- Ir$_2$S$_3$ (Pbcn): r2SCAN+D4 lattice constant a 8.474 Å, lattice constant b 6.010 Å, lattice constant c 6.148 Å
- MnBr$_2$ (P$\bar{3}$m1): r2SCAN+D3 (remark: D3 may have made this false) lattice constant a 3.834 Å, lattice constant c 6.257 Å; vs measured: a = 3.869 Å (CdI2 type)
- δ-NaAsSe$_2$: PBEsol lattice constant a 5.744 Å, lattice constant b 24.226 Å, lattice constant c 11.762 Å; vs measured: a = 5.83, b = 24.27, c = 11.82 Å (diffraction, on the paper's own axes)
- WOCl4 (I4): vdW-DF3-opt2 lattice constant a 8.397 Å, lattice constant c 3.883 Å; vs measured: a = 8.48, c = 3.995 Å (crystal structure determination)